Computed values

With r2SCAN, we obtain for Cu3NbO4 [Pnma, #62] a density of 5.45 g/cm^3, an energy relative to the most stable decomposition products of 114 meV per atom and an atomisation energy per atom of 5.12 eV/atom.

Calculations on LiPd2Al [Fm-3m, #225] with r2SCAN yield an average volume per atom of 13 Å^3/atom.

With r2SCAN, we obtain for MgZr4N5 [I4/m, #87] (remark: 100% if the elements aren't told apart) a percentage area of the main crystallographic form in the equilibrium habit of 67 %.

Calculations on the Ti2Rh6B(311) surface [Fm-3m, #225] with r2SCAN yield a γ_surf of 2.5 J m-2.

With HSE06, we obtain for K2AlF5 [P4/mmm] a calculated band-gap energy of 8.7 eV.

Calculations on Cd2Sn2AsP3 [C2, #5] with HSE06 yield a calculated band-gap energy of 0.9 eV.

Calculations on Sc2TiN3 [Immm, #71] (species: F2) with r2SCAN yield an energy release (−ΔE) on reactive uptake of F2 of 8.83 eV per molecule and a gravimetric F2 uptake in the first step of 3.2 %.

Calculations on AgGe2Te3 [P-1, #2] with r2SCAN+rVV10 yield an average volume per atom of 30 Å^3/atom.

With r2SCAN, we obtain for K2Hf3Se6 [P-31m, #162] a K0 of 42 GPa.

With HSE06, we obtain for Rb2Sn2Te3 [C2/c, #15] a calculated smallest direct band-gap energy Eg,dir of 1.07 eV and a calculated band-gap energy (incl. SOC) of 0.99 eV.

Calculations on the neutral Te vacancy (VTe) in Tl2Pb2Te3 [C2/c, #15] (Te-rich) with r2SCAN+rVV10 yield an E_f of 2.0 eV.

With r2SCAN+rVV10, we obtain for AgSn15Te16 [Im-3m, #229] a formation energy per atom of -0.3 eV/atom.

Calculations on the CaTe3(100) surface [P-421m, #113] with r2SCAN yield an ionization energy of 5.5 eV.

Calculations on Ta5Mo4 [I4/mmm, #139] with r2SCAN yield a net magnetic moment μ of 0.0 μ_B/atom.

With QSGW with the vertex, we obtain for 1T-ZrSe2 a QP energy gap at the vertex-corrected QSGW level of 1.29 eV and a minimum vertical gap Eg,dir at the vertex-corrected QSGW level of 2.09 eV. Experiment gives it a band gap of 1.18 eV and a smallest direct gap of 1.61 eV.

Calculations on MnCrO3(SeO3) [P21, #4] with r2SCAN+U+rVV10 yield a density of 4.12 g/cm^3 and an energy relative to the most stable decomposition products of 133 meV per atom.